Q: What does r2SCAN+rVV10+SOC give for an ultrathin sheet of NiTe (R3m) (3 ML)?
A: The theoretical band gap is 0.00 eV.

Task: estimate the DFT (LDA) result for CaFe2Si2 (I4/mmm).
Answer: theoretical band gap 0.00 eV

Q: What does BLYP give for the (11-20) surface of MgPb3SnS5 (R3m) (6.1 Å film)?
A: The theoretical band gap is 0.60 eV.

Q: What does DFT-r2SCAN give for Cs4KNaAs2 (P-6m2)?
A: The theoretical band gap is 0.39 eV.

Q: What does DFT-r2SCAN give for ZrV5Ir2 (P-4m2)?
A: The theoretical band gap is 0.00 eV.

Q: What does DFT (LDA) give for the (11-20) surface plane of Al2PAs (P-6m2) (thickness t = 5.5 Å)?
A: The theoretical band gap is 0.00 eV.

Q: What does DFT (LDA) give for VW3 (Fm-3m)?
A: The theoretical band gap is 0.00 eV.

Q: What does DFT-HSE06 give for the (10-10) surface plane of Ti2Rh3Cu (P-3m1) (thickness t = 7.4 Å)?
A: The theoretical band gap is 0.00 eV.

Q: What does DFT-PBEsol give for the (010) surface of Hf4CN (Cmmm) (7.5 Å film)?
A: The theoretical band gap is 0.00 eV.

Task: estimate the HISS result for the (10-10) surface plane of InBiO2 (P6_3/mmc) (thickness t = 8.7 Å).
Answer: theoretical band gap 0.00 eV

Q: What does DFT-PBEsol give for HfAs (Cmcm)?
A: The theoretical band gap is 0.00 eV.

Q: What does DFT-PBEsol give for the (11-20) surface plane of Cr2SbTe6 (P-31m) (thickness t = 10.5 Å) (remark: not the ground state)?
A: The theoretical band gap is 0.00 eV.

Q: What does DFT-PBEsol give for a thin (110)-oriented layer of YAlSi (~7 Å thick, indexed on the ordered crystal's axes, outermost Al replaced by Ga)?
A: The theoretical band gap is 0.00 eV.

Task: estimate the HISS result for Pd2Cu (I4/mmm).
Answer: theoretical band gap 0.00 eV

Q: What does DFT-PBEsol give for a (11-20) film of CoNiCu3 (about 7 Å thick, with Ir for the outermost Co)?
A: The theoretical band gap is 0.00 eV.

Task: estimate the HISS result for a thin (100)-oriented layer of YZnSn2 (~9 Å thick, outermost Sn replaced by Ge).
Answer: theoretical band gap 0.00 eV

Q: What does HSE06+D3 give for a sheet of In2S3 (Cmc21) (1 layer)?
A: The theoretical band gap is 2.91 eV.
Experimentally, bulk In2S3 (I41/amd) has a band gap of 2.12 eV (powder, optical characterisation).

Task: estimate the HISS result for an ultrathin sheet of Al2S2Se (C2/m) (1 ML).
Answer: theoretical band gap 3.77 eV

Q: What does HISS give for the (010) surface of BaPdCl4 (Pbcn) (12.4 Å film)?
A: The theoretical band gap is 4.03 eV.

Task: estimate the DFT-r2SCAN result for Cs2PdTeO6 (P-3m1).
Answer: theoretical band gap 2.42 eV

Task: estimate the DFT-HSE06 result for the (101) surface of Sc5Zn4Al (P4/mmm) (13.0 Å film).
Answer: theoretical band gap 0.00 eV

Q: What does DFT-HSE06 give for a (110) film of GaAlGe (about 11 Å thick (on the ordered crystal's own axes), with Cd for the outermost Al)?
A: The theoretical band gap is 0.00 eV.

Task: estimate the HISS result for the (1 0 0) surface plane of RbNa2Bi (Pmmn) (thickness t = 10.9 Å).
Answer: theoretical band gap 0.64 eV

Q: What does r2SCAN+D3(BJ)-ATM+SOC give for the (1 0 0) surface plane of Y2Sb (I4/mmm) (thickness t = 4.4 Å)?
A: The theoretical band gap is 0.00 eV.